With r2SCAN+U, we obtain for RbLa2Mn2O7 (I4/mmm) (remark: the magnetic order is undecided) a maximum on-site magnetic moment of 3.11 μB, a saturation magnetic polarisation Js of 0.53 T, a magnitude of the spin polarization at the Fermi level of 100 % and a magnetic energy difference ΔE = E_other − EFM (lowest-energy other order) of 1 meV per magnetic atom.
Calculations on CePdIn4 (Cmcm) with r2SCAN meta-GGA (remark: the magnetic order is undecided) yield a maximum on-site magnetic moment of 1.05 μB, a saturation magnetic polarisation Js of 0.00 T and a magnitude of the spin polarization at the Fermi level of 0.00 %.
With r2SCAN meta-GGA, we obtain for AcVO3 (Pm-3m) a maximum on-site magnetic moment of 1.37 μB, a saturation magnetic polarisation Js of 0.00 T, a magnitude of the spin polarization at the Fermi level of 0.00 % and a magnetic energy difference ΔE = E_other − EFM (lowest-energy other order) of -85 meV per magnetic atom.
With HSE06 hybrid DFT, we obtain for rhombohedral Mn3TeO6 (R-3) a maximum on-site magnetic moment of 4.20 μB, a saturation magnetic polarisation Js of 0.00 T and a magnetic energy difference ΔE = E_other − EFM (lowest-energy other order) of -19 meV per magnetic atom.
Calculations on Fe3Co4Si (I4/mmm) with r2SCAN meta-GGA yield a maximum on-site magnetic moment of 3.13 μB, a saturation magnetic polarisation Js of 2.04 T, a magnitude of the spin polarization at the Fermi level of 27 % and a magnetic energy difference ΔE = E_other − EFM (lowest-energy other order) of 201 meV per magnetic atom.
Calculations on orthorhombic FeCoB3 (Cmcm) with r2SCAN meta-GGA yield a maximum on-site magnetic moment of 2.57 μB, a saturation magnetic polarisation Js of 0.88 T, a magnitude of the spin polarization at the Fermi level of 13 % and a magnetic energy difference ΔE = E_other − EFM (lowest-energy other order) of 22 meV per magnetic atom.
Calculations on rhombohedral Ti8O13 (R-3) with r2SCAN+U+rVV10 yield a maximum on-site magnetic moment of 0.62 μB, a saturation magnetic polarisation Js of 0.00 T and a magnetic energy difference ΔE = E_other − EFM (lowest-energy other order) of -8 meV per magnetic atom.
With HSE06 hybrid DFT, we obtain for tetragonal ScMo2O6 (P4_2/mnm) (remark: the magnetic order is undecided) a maximum on-site magnetic moment of 0.84 μB, a saturation magnetic polarisation Js of 0.34 T and a magnetic energy difference ΔE = E_other − EFM (lowest-energy other order) of 3 meV per magnetic atom.
Calculations on trigonal HoCrTeO6 (P-31c) with r2SCAN+U+rVV10 (remark: 4f moments left out) yield a maximum on-site magnetic moment of 2.42 μB, a saturation magnetic polarisation Js of 0.00 T and a magnetic energy difference ΔE = E_other − EFM (lowest-energy other order) of -6 meV per magnetic atom.
In the lab, FeRh6B3 (alloy, P63mc) shows a saturation moment per atom of 0.36 μB (magnetisation measurement). With r2SCAN meta-GGA, we obtain for monoclinic FeRh6B3 (Cm) a maximum on-site magnetic moment of 3.08 μB, a saturation magnetic polarisation Js of 0.50 T, a magnitude of the spin polarization at the Fermi level of 28 % and a magnetic energy difference ΔE = E_other − EFM (lowest-energy other order) of 37 meV per magnetic atom.
With r2SCAN+U, we obtain for monoclinic FeV2O6 (C2/m) (remark: the magnetic order is undecided) a maximum on-site magnetic moment of 3.37 μB, a saturation magnetic polarisation Js of 0.00 T and a magnetic energy difference ΔE = E_other − EFM (lowest-energy other order) of 0.0 meV per magnetic atom.
With r2SCAN meta-GGA, we obtain for Ce5Si3 (I4/mcm) a maximum on-site magnetic moment of 1.17 μB, a saturation magnetic polarisation Js of 0.40 T, a magnitude of the spin polarization at the Fermi level of 25 % and a magnetic energy difference ΔE = E_other − EFM (lowest-energy other order) of 27 meV per magnetic atom.
With r2SCAN+U, we obtain for monoclinic GaV2O6 (Cm) a maximum on-site magnetic moment of 0.73 μB, a saturation magnetic polarisation Js of 0.00 T and a magnetic energy difference ΔE = E_other − EFM (lowest-energy other order) of -16 meV per magnetic atom.
Calculations on BiNi2BP2O10 (P21/m) with r2SCAN+U yield a maximum on-site magnetic moment of 1.73 μB, a saturation magnetic polarisation Js of 0.00 T and a magnetic energy difference ΔE = E_other − EFM (lowest-energy other order) of -2 meV per magnetic atom.
With r2SCAN meta-GGA, we obtain for orthorhombic Sc2CoP (Amm2) a maximum on-site magnetic moment of 1.21 μB, a saturation magnetic polarisation Js of 0.00 T, a magnitude of the spin polarization at the Fermi level of 0.00 % and a magnetic energy difference ΔE = E_other − EFM (lowest-energy other order) of -16 meV per magnetic atom.
Calculations on Sr2EuSbO6 (P21/c) with r2SCAN meta-GGA yield a maximum on-site magnetic moment of 5.91 μB, a saturation magnetic polarisation Js of 0.48 T and a magnetic energy difference ΔE = E_other − EFM (lowest-energy other order) of 2 meV per magnetic atom.